DFT results

r2SCAN+U run on rhombohedral MnNiBi2O6 in #146 finished: magnetization M = 0.50 μB per atom [experimental value: MnNiBi2O6 (C2): saturation moment per atom = 0.4 μB (bulk)]
r2SCAN+U run on tetragonal Cu2SiO4 in #122 finished: magnetization M = 0.00 μB per atom
r²SCAN run on orthorhombic BeCd4O5 in #29 finished: magnetization M = 0.00 μB per atom
r²SCAN run on BaZn2S3 in Pmn21 finished: magnetization M = 0.00 μB per atom
r2SCAN+rVV10 run on triclinic PdV3Sb3 in #1 finished: magnetization M = 0.00 μB per atom
r²SCAN run on tetragonal Ga2V5P in #140 (remark: the magnetic order is undecided) finished: magnetization M = 0.00 μB per atom
r2SCAN+rVV10 run on monoclinic TcMoBr7 in #11 finished: magnetization M = 0.00 μB per atom
r²SCAN run on cubic Pt3Co2Fe11 in #221 finished: magnetization M = 2.38 μB per atom
r²SCAN run on tetragonal In2Co5FeN2 in #139 finished: magnetization M = 0.76 μB per atom
r²SCAN run on cubic Cr4FeCuS8 in #216 finished: magnetization M = 0.50 μB per atom [experimental value: Fe0.5Cu0.5Cr2S4 (alloy, F-43m): saturation moment per atom = 0.4571 μB (4 K, SQUID magnetometry)]
r²SCAN run on hexagonal Co3Hf2As in #194 finished: magnetization M = 0.00 μB per atom
r²SCAN run on tetragonal Tc2Sr2BaO7 in #139 finished: magnetization M = 0.00 μB per atom